Computed values

GGA-PBE predicts that VTaSe5 [Pm] (at 2 GPa) has a volume per atom of 24 Å^3/atom. HSE06@PBE predicts that GaAlN2 [R3m] (+3% biaxial strain in the (11-20) plane) has a calculated band gap of 3.4 eV. GGA-PBE predicts that a sheet of SnSe has a CBM depth below vacuum of 3.4 eV. r²SCAN predicts that Co2ThGe2 [P4/nmm] (spins ferromagnetic) (remark: doubtful) has a ΔEf of -0.5 eV atom⁻¹. PW91 predicts that W6PtAl [Pm-3] (+1.5% biaxial strain in the (001) plane) has a DOS within ~0.2 eV of EF of 0.454 states/eV per atom. HSE gives cubic antiperovskite Ca3GeO a calculated band gap of 0.6 eV. As measured, Ca3GeO (Imma) has an optical gap of 0.8 eV (from a Tauc plot for a direct gap, at room temperature, by diffuse reflectance, on a pressed powder). GGA-PBEsol predicts that TiCuRbN2 [P-4m2] (-1.6% biaxial strain in the (110) plane) has a calculated band gap of 0.9 eV. PBE+D3(BJ) gives Hf3ZrS6Se2 [Cm] (-1.2% biaxial strain in the (100) plane) a strain energy of 3.728 meV per atom and a ⟨σ∥⟩ (tension positive) of -2.099 GPa. GGA-PBEsol gives cubic TaKO3 (+3% uniaxial strain along [110]) a volume per atom of 13 Å^3/atom. In the lab, unstrained TaKO3 (Pm-3m) shows a volume of 12.69 Å³/atom (298 K, diffraction). DFT-LDA gives WRu [P4/mmm] a DOS within ~0.2 eV of EF of 1.005 states/eV per atom and an average Fermi velocity of 5.937 10⁵ m/s. PBE+D3(BJ) gives MgSn5O6 [P4mm] (-0.8% biaxial strain in the (001) plane) a calculated band gap of 0.4 eV. GGA-PBEsol predicts that NbO2F [Amm2] has a ΔEf of -2.8 eV atom⁻¹.